Ag3Sb (Pmmn) was studied in r2SCAN, where its volume equals 19.5 Å³/atom. Experiment gives it a volume of 19.03 Å³/atom (diffraction).
CIn₃N₃Si (Pm, no. 6) was studied in HSE06, where its volume equals 13.8 Å³/atom.
AsKSe₂ (Cc, no. 9) was studied in r2SCAN, where its volume equals 31.9 Å³/atom. Experimentally, AsKSe2 (P1) has a volume of 30.79 Å³/atom (diffraction).
Pt₂₉Sb₃ (Pm3̄m, no. 221) (no spin) was studied in r2SCAN, where its volume equals 15.7 Å³/atom.